Simulation summary

ordered Ta$_{0.5}$Nb$_{0.5}$Al$_3$ (C2/m) was studied in PET-OMat-S (machine-learned potential) (remark: without LO-TO splitting), where its maximum zone-center phonon frequency (no LO-TO splitting) equals 350 cm^-1.
ordered Mg$_{0.5}$Zn$_{0.5}$Cl$_2$ (C2/m) was studied in PBE+D3(BJ) (remark: without LO-TO splitting), where its maximum zone-center phonon frequency (no LO-TO splitting) equals 325 cm^-1.
Within PBEsol, Hf$_2$TaC$_3$ (P$\bar{3}$m1) (remark: without LO-TO splitting) is found to have a maximum zone-center phonon frequency (no LO-TO splitting) of 663 cm^-1.
Within PBEsol, MgZnSe2 (P3m1) (remark: without LO-TO splitting) is found to have a maximum zone-center phonon frequency (no LO-TO splitting) of 292 cm^-1.
Within PET-OMAD-S (machine-learned potential), TiMo$_3$CN (Imm2) (remark: without LO-TO splitting) is found to have a maximum zone-center phonon frequency (no LO-TO splitting) of 686 cm^-1.
Within MACE-MPA-0 (machine-learned potential), Ga$_2$Al$_3$AsSb$_4$ (R3m) (remark: without LO-TO splitting) is found to have a maximum zone-center phonon frequency (no LO-TO splitting) of 291 cm^-1.
PbSnI4 (P2/m) was studied in PET-OMat-S+D3(BJ) (machine-learned potential) (remark: without LO-TO splitting), where its maximum zone-center phonon frequency (no LO-TO splitting) equals 127 cm^-1.
RhCoAl$_2$ (P4/mmm) was studied in PBE (remark: without LO-TO splitting), where its maximum zone-center phonon frequency (no LO-TO splitting) equals 410 cm^-1.
Within PET-OMat-S+D3(BJ) (machine-learned potential), Sb4Se3Te3 (C2/m) (remark: without LO-TO splitting) is found to have a maximum zone-center phonon frequency (no LO-TO splitting) of 184 cm^-1.
Within LDA, TiSnS$_2$Se$_2$ (P2/m) (remark: without LO-TO splitting) is found to have a maximum zone-center phonon frequency (no LO-TO splitting) of 332 cm^-1.
Within PBEsol, Hf$_4$CP$_4$ (I4/mmm) (remark: without LO-TO splitting) is found to have a maximum zone-center phonon frequency (no LO-TO splitting) of 445 cm^-1.
HgSnCO (R3m) was studied in PBE (remark: without LO-TO splitting), where its maximum zone-center phonon frequency (no LO-TO splitting) equals 566 cm^-1.
CrCS (Pmn2$_1$) was studied in SevenNet-l3i5 (machine-learned potential) (remark: doubtful: it relaxed to a cell whose proportions differ from the given one's by over 8%; without LO-TO splitting), where its maximum zone-center phonon frequency (no LO-TO splitting) equals 844 cm^-1.
Within PBE, W$_2$TiVO$_8$ (Cmmm) (remark: doubtful; without LO-TO splitting) is found to have a maximum zone-center phonon frequency (no LO-TO splitting) of 742 cm^-1.
ordered Mo$_{0.75}$W$_{0.25}$Si$_2$ (Immm) was studied in PBEsol (remark: without LO-TO splitting), where its maximum zone-center phonon frequency (no LO-TO splitting) equals 436 cm^-1.
ZrSiC$_2$ (R3m) was studied in SevenNet-0 (machine-learned potential) (remark: without LO-TO splitting), where its maximum zone-center phonon frequency (no LO-TO splitting) equals 761 cm^-1.
BaSrCuO$_3$ (C2/m) was studied in MACE-MPA-0 (machine-learned potential) (remark: without LO-TO splitting), where its maximum zone-center phonon frequency (no LO-TO splitting) equals 481 cm^-1.
Within MACE-MPA-0 (machine-learned potential), RuRhCoAl$_3$ (Amm2) (remark: without LO-TO splitting) is found to have a maximum zone-center phonon frequency (no LO-TO splitting) of 348 cm^-1.
Within PET-OMAD-S+D3(BJ) (machine-learned potential), CdHgZnS$_3$ (Imm2) (remark: without LO-TO splitting) is found to have a maximum zone-center phonon frequency (no LO-TO splitting) of 308 cm^-1.
Within PBE, CrFeB$_8$ (P2/m) (remark: without LO-TO splitting) is found to have a maximum zone-center phonon frequency (no LO-TO splitting) of 943 cm^-1.
Within PET-OMAD-S (machine-learned potential), HfWO$_4$ (Cmmm) (remark: without LO-TO splitting) is found to have a maximum zone-center phonon frequency (no LO-TO splitting) of 721 cm^-1.
Within PET-OMAD-S (machine-learned potential), Li$_4$BaN$_2$ (I4$_1$/amd) (remark: without LO-TO splitting) is found to have a maximum zone-center phonon frequency (no LO-TO splitting) of 677 cm^-1.
Within PBEsol, TaMoN2 (P-3m1) (remark: without LO-TO splitting) is found to have a maximum zone-center phonon frequency (no LO-TO splitting) of 606 cm^-1.
Within PBE, Fe$_2$CoPd (P4/mmm) (remark: without LO-TO splitting) is found to have a maximum zone-center phonon frequency (no LO-TO splitting) of 247 cm^-1.
In$_5$GaAs$_6$ (Cm) was studied in PBE (remark: without LO-TO splitting), where its maximum zone-center phonon frequency (no LO-TO splitting) equals 223 cm^-1.
Within PBEsol, PbCrO$_4$ (Cmmm) (remark: without LO-TO splitting) is found to have a maximum zone-center phonon frequency (no LO-TO splitting) of 662 cm^-1. In the lab, PbCrO4 (P21/c) shows a highest zone-centre phonon of 879 cm⁻¹ (295 K, Raman scattering).
Within SevenNet-0 (machine-learned potential), CoCu (P63/mmc) (remark: without LO-TO splitting) is found to have a maximum zone-center phonon frequency (no LO-TO splitting) of 248 cm^-1.
In$_2$Ga$_3$PAs$_4$ (I$\bar{4}$m2) was studied in PBEsol (remark: without LO-TO splitting), where its maximum zone-center phonon frequency (no LO-TO splitting) equals 325 cm^-1.
Within MACE-MPA-0 (machine-learned potential), ordered NiGe$_{0.5}$Si$_{0.5}$ (Pmn2$_1$) (remark: without LO-TO splitting) is found to have a maximum zone-center phonon frequency (no LO-TO splitting) of 355 cm^-1.
SnZnSe$_2$ (R3m) was studied in PET-OMat-S+D3(BJ) (machine-learned potential) (remark: without LO-TO splitting), where its maximum zone-center phonon frequency (no LO-TO splitting) equals 238 cm^-1.
In$_2$Al$_3$As$_4$Sb (R3m) was studied in PBEsol (remark: without LO-TO splitting), where its maximum zone-center phonon frequency (no LO-TO splitting) equals 365 cm^-1.
Within PBEsol, SnGeSSe (Pmc2$_1$) (remark: without LO-TO splitting) is found to have a maximum zone-center phonon frequency (no LO-TO splitting) of 302 cm^-1.